compound	space group	system	method	result	observed
tetragonal potassium hexachlorostannate	-	-	DFT (PBEsol)	lattice parameter along the a axis 6.914 Å; c-axis length 10.26 Å; mass per unit volume 2.774 g/cm^3; mean nearest-neighbor separation 2.621 Å; minimum pair distance r_min around Sn sites 2.439 Å	a = 7.058, c = 9.978 Å (diffraction); K2SnCl6 (cubic, Fm-3m): density 2.71 g/cm³
ordered Sn0.0625Si0.4375Ge0.5	#6	-2% (100) biaxial strain	DFT (PBEsol)	lattice parameter along the a axis 6.943 Å; unit-cell parameter b 3.888 Å; c-axis length 12.89 Å; mass per unit volume 4.335 g/cm^3; mean nearest-neighbor separation 2.379 Å; distance from silicon to the closest atom in its first coordination shell 2.338 Å	-
In2Al2S5O	C2	+2% uniaxial strain along [100]	DFT (PBEsol)	lattice parameter along the a axis 10.95 Å; unit-cell parameter b 6.069 Å; c-axis length 6.433 Å; mass per unit volume 4.274 g/cm^3; mean nearest-neighbor separation 2.254 Å; distance from aluminum to the closest atom in its first coordination shell 2.037 Å	-
Al2LuScO6	#121	-	DFT (LDA)	lattice parameter along the a axis 5.078 Å; c-axis length 7.227 Å; mass per unit volume 6.591 g/cm^3; mean nearest-neighbor separation 1.913 Å	-